Simulation summary

B3LYP gives hexagonal Si$_3$Ti$_5$ an isotropic modulus of rigidity of 95.7 GPa, a polycrystalline Young's modulus E of 235 GPa, a ν (polycrystalline) of 0.227, a single-crystal elastic constant C11 of 284 GPa, a single-crystal elastic constant C12 of 118 GPa and a single-crystal elastic constant C13 of 53.3 GPa. Experiment gives it a shear modulus of 96 GPa (single crystal, Hill average of elastic constants measured by resonance), a Young's modulus of 234 GPa (single crystal, Hill average of elastic constants measured by resonance), a Poisson's ratio of 0.22 (hexagonal D88 (Mn5Si3 type), single crystal, derived from measured single-crystal elastic constants), a C11 of 285 GPa (hexagonal Si3Ti5, 298 K), a C12 of 106 GPa (single crystal, rectangular parallelepiped resonance) and a C13 of 53.4 GPa (single crystal, rectangular parallelepiped resonance). optB86b-vdW gives rock-salt SnTe (space group Fm-3m) an isotropic modulus of rigidity of 29.1 GPa, a polycrystalline Young's modulus E of 71.4 GPa, a ν (polycrystalline) of 0.228, a single-crystal elastic constant C11 of 128 GPa, a single-crystal elastic constant C12 of 1.4 GPa and a single-crystal elastic constant C13 of 1.4 GPa. As measured, it has a shear modulus of 20.8 GPa (isotropic average of measured elastic constants), a Young's modulus of 51.2 GPa (ultrasonic pulse echo), a Poisson's ratio of 0.3 (ultrasonic pulse echo), a C11 of 112.5 GPa (298 K) and a C12 of 7.5 GPa (298 K). AM05 gives Fe3Al (space group Fm-3m) an isotropic modulus of rigidity of 92.7 GPa, a polycrystalline Young's modulus E of 240 GPa, a ν (polycrystalline) of 0.294, a single-crystal elastic constant C11 of 248 GPa, a single-crystal elastic constant C12 of 168 GPa and a single-crystal elastic constant C13 of 168 GPa. Measurements on it find a Young's modulus of 140 GPa, a C11 of 179 GPa (sound velocities) and a C12 of 131 GPa (298 K). PBE gives Na$_3$Li(SO$_4$)$_2$·6H$_2$O (space group No. 161) an isotropic modulus of rigidity of 14.5 GPa, a polycrystalline Young's modulus E of 37.2 GPa, a ν (polycrystalline) of 0.284, a single-crystal elastic constant C11 of 50.1 GPa, a single-crystal elastic constant C12 of 20.2 GPa and a single-crystal elastic constant C13 of 16.8 GPa. r2SCANh gives F$_3$MgNa (space group No. 62) an isotropic modulus of rigidity of 47.8 GPa, a polycrystalline Young's modulus E of 119 GPa, a ν (polycrystalline) of 0.248, a single-crystal elastic constant C11 of 152 GPa, a single-crystal elastic constant C12 of 44.4 GPa and a single-crystal elastic constant C13 of 55.9 GPa. As measured, it has a shear modulus of 46.7 GPa (single crystal, Brillouin spectroscopy). rev-vdW-DF2 predicts that PbBi2S4 (space group Pnma) has an isotropic modulus of rigidity of 26.3 GPa, a polycrystalline Young's modulus E of 67.4 GPa, a ν (polycrystalline) of 0.282, a single-crystal elastic constant C11 of 75.3 GPa, a single-crystal elastic constant C12 of 34.8 GPa and a single-crystal elastic constant C13 of 29.6 GPa. PBE predicts that Tb3Fe5O12 (space group Ia-3d) has an isotropic modulus of rigidity of 66.6 GPa, a polycrystalline Young's modulus E of 174 GPa, a ν (polycrystalline) of 0.304, a single-crystal elastic constant C11 of 236 GPa, a single-crystal elastic constant C12 of 103 GPa and a single-crystal elastic constant C13 of 103 GPa. B3LYP predicts that γ-Ni$_2$O$_4$Si has an isotropic modulus of rigidity of 105 GPa, a polycrystalline Young's modulus E of 270 GPa, a ν (polycrystalline) of 0.285, a single-crystal elastic constant C11 of 344 GPa, a single-crystal elastic constant C12 of 142 GPa and a single-crystal elastic constant C13 of 142 GPa. Experiment gives it a shear modulus of 106 GPa (spinel, single crystal, 298 K), a C11 of 366 GPa (single crystal, 293 K, Brillouin spectroscopy) and a C12 of 155 GPa (spinel, single crystal, 298 K). Experiment gives Ni2O4Si (olivine, Pnma) a Poisson's ratio of 0.29 (single crystal, 298 K, Hill average of single-crystal constants, Brillouin scattering). optB88-vdW predicts that h-LuMnO$_3$ (space group No. 185) has an isotropic modulus of rigidity of 74.8 GPa, a polycrystalline Young's modulus E of 195 GPa, a ν (polycrystalline) of 0.305, a single-crystal elastic constant C11 of 226 GPa, a single-crystal elastic constant C12 of 116 GPa and a single-crystal elastic constant C13 of 127 GPa. OFR2 gives AlC$_3$Ta$_4$ (space group No. 194) an isotropic modulus of rigidity of 156 GPa, a polycrystalline Young's modulus E of 386 GPa, a ν (polycrystalline) of 0.240, a single-crystal elastic constant C11 of 453 GPa, a single-crystal elastic constant C12 of 154 GPa and a single-crystal elastic constant C13 of 156 GPa. In experiments on it, the shear modulus is 132 GPa (β, 413 MAX phase), the Young's modulus is 324 GPa (β, 413 MAX phase) and the Poisson's ratio is 0.23 (β). r2SCAN0 gives forsterite (Mg$_2$O$_4$Si) an isotropic modulus of rigidity of 88.3 GPa, a polycrystalline Young's modulus E of 218 GPa, a ν (polycrystalline) of 0.237, a single-crystal elastic constant C11 of 216 GPa, a single-crystal elastic constant C12 of 76.9 GPa and a single-crystal elastic constant C13 of 72.9 GPa. Experiment gives Mg2O4Si (Pnma) a shear modulus of 81.6 GPa (300 K, isotropic average), a Young's modulus of 198 GPa (296 K, from the bulk modulus and Poisson's ratio measured by Chung) and a Poisson's ratio of 0.239 (orthorhombic, polycrystal, 293 K). HSEsol gives Cs2AgBiBr6 (space group Fm-3m) an isotropic modulus of rigidity of 9.55 GPa, a polycrystalline Young's modulus E of 25.5 GPa, a ν (polycrystalline) of 0.336, a single-crystal elastic constant C11 of 44.5 GPa, a single-crystal elastic constant C12 of 16.8 GPa and a single-crystal elastic constant C13 of 16.8 GPa. As measured, it has a Young's modulus of 22.6 GPa, a C11 of 40.2 GPa (single crystal, 293 K, Brillouin light scattering) and a C12 of 19.4 GPa (single crystal, 293 K, Brillouin light scattering).